Calculated properties

Sb2Se2Te (R-3m), biaxially strained by +1% in the (0001) plane | PBE+D3(BJ) | strain perpendicular to the (0001) plane -1.101 %
thallium (Fm-3m) | GGA-PBEsol | calculated density 11.97 g/cm³ | mean nearest-neighbor separation 3.423 Å | a-axis length 4.841 Å | minimum distance from Tl to any other atom 3.423 Å [measured: Tl (α, hexagonal, P63/mmc): density = 11.85 g/cm³ (293 K)]
Rb2MnSe2 (Ibam), biaxially strained by +1.2% in the (100) plane | GGA-PBE | longest Mn–X distance (X = first-shell neighbor) 2.581 Å | strain perpendicular to the (100) plane -1.141 %
ordered In0.5Ga1.5O3 (R32) | MACE-MPA-0 (machine-learned potential) | enthalpy of formation -1.90 eV atom⁻¹
PbTiO2S (Pmm2) | r2SCAN+rVV10 | computed minimum direct band gap 1.369 eV
Ce2BiO2 (I4/mmm), biaxially strained by +1.5% in the (100) plane | GGA-PBEsol | c-axis length 12.96 Å | calculated density 8.431 g/cm³ | mean nearest-neighbor separation 2.539 Å | shortest O nearest-neighbour distance 2.303 Å | longest O–X distance (X = first-shell neighbor) 2.337 Å | strain perpendicular to the (100) plane -1.169 % [measured: unstrained Ce2BiO2 (I4/mmm): a = 4.034, c = 13.736 Å (diffraction)]
VTaSi2 (Pmmm) | AM05 | DOS within ~0.2 eV of EF 0.580 states/eV per atom | ⟨vF⟩ 5.320 10⁵ m/s
Sc2InN3 (P-3m1), 4.5 GPa | MS2 | computed minimum direct band gap 2.421 eV
Li4Cd2SnGeS8 (Pm), at 2 GPa | r²SCAN | a-axis length 6.378 Å | unit-cell parameter b 7.807 Å | c-axis length 6.784 Å | calculated density 3.443 g/cm³ | mean nearest-neighbor separation 2.337 Å | shortest Ge nearest-neighbour distance 2.208 Å
β-silicon nitride, applied [0001]–[11-20] shear of +2.25% | GGA-PBE | mean nearest-neighbor separation 1.744 Å | shortest Si nearest-neighbour distance 1.742 Å | longest Si–X distance (X = first-shell neighbor) 1.751 Å
OsIrSe4 (P2/m) | r2SCAN+rVV10 | DOS within ~0.2 eV of EF 0.944 states/eV per atom
ordered W0.125Mo0.875 (P2/m), biaxially strained by +1.2% in the (100) plane | EAM (force field) | volume per atom 15.9 Å3/atom
HfSnN2Cl2, atomically thin sheet | HSE06 (remark: doubtful) | electron affinity (EA) 4.53 eV
NiAg (P-6m2) | GGA-PBE (remark: doubtful) | magnetic moment 0.10 μB/atom
Sn3Sb2 (Pn-3m), keeping the Sn3As2 lattice | r²SCAN (remark: doubtful: the k-mesh, or the interpolation on it, may be too coarse) | DOS within ~0.2 eV of EF 0.458 states/eV per atom
ordered Sn0.5Ge0.5O (Cm) | LDA | computed energy gap 1.46 eV
KFeCrF6 (Imma) | r²SCAN | maximum spin magnetic moment on a single atom 3.730 μB
Ag3AsO3 (R3c), +2% biaxial strain in the (0001) plane | SevenNet-0 (machine-learned potential) | volume per atom 14.8 Å3/atom
WV3Si2Ge2 (Pm) | SevenNet-0 (machine-learned potential) (remark: doubtful: it relaxed to a cell whose proportions differ from the given one's by over 8%) | volume per atom 14.6 Å3/atom
Ti3CrCN3 (Cm) | r²SCAN | volume per atom 9.5 Å3/atom
InCu7O4 (C2/m), biaxially strained by -3% in the (100) plane | GGA-PBEsol | total energy per atom referenced to zero strain 2.890 meV per atom | average in-plane stress (tensile positive) -1.077 GPa
Ba2ZrSnO6 (P4/mmm), biaxially strained by +1.5% in the (100) plane | GGA-PBEsol | low-frequency dielectric constant 38.0
Hf2ZrNbO8 (Amm2), applied [001]–[010] shear of +1.5% | GGA-PBEsol (remark: doubtful) | DOS within ~0.4 eV of EF 0.304 states/eV per atom
ordered Ge0.5Si0.5O2 (Cmmm), -1% [100] uniaxial strain | HSE06@PBE | computed minimum direct band gap 5.105 eV
GeSnO4 (Cmmm) | GGA-PBEsol (remark: without LO-TO splitting) | highest Γ-point phonon frequency 773 cm-1
ordered Ge0.9375Si0.0625 (P3m1), biaxially strained by -2.4% in the (0001) plane | GGA-PBE (remark: doubtful) | total energy per atom referenced to zero strain 13.56 meV per atom
CoCu3 (Cmmm) | SevenNet-0 (machine-learned potential) | enthalpy of formation 0.12 eV atom⁻¹
Si5C4Ge (Cm), +1% uniaxial strain along [100], other dimensions held | PBE+D3 | DOS within ~0.2 eV of EF 0.108 states/eV per atom
InGa2Al3P6 (P31m) | r²SCAN | orientationally averaged effective hole mass (harmonic average) 0.335 m₀ | isotropic shear modulus μ (Hill approximation) 48.92 GPa | Young's modulus (Voigt–Reuss–Hill average) 123.3 GPa | single-crystal elastic constant C11 157.5 GPa | single-crystal elastic constant C12 57.60 GPa
scandium aluminate (P63/mmc) | LDA | volume per atom 10.0 Å3/atom [measured: ScAlO3 (Pnma): volume = 9.30 Å³/atom (293 K, diffraction)]
Mg5ZnO6 (P31m), +1% biaxial strain in the (10-10) plane | rigid-ion Morse (force field) | total energy per atom referenced to zero strain 0.911 meV per atom | average in-plane stress (tensile positive) 1.257 GPa
CrNiTe2 (P-3m1) | GGA-PBE | DOS within ~0.2 eV of EF 0.629 states/eV per atom | ⟨vF⟩ 3.930 10⁵ m/s | near-EF spin polarization 36.32 % | maximum spin magnetic moment on a single atom 2.784 μB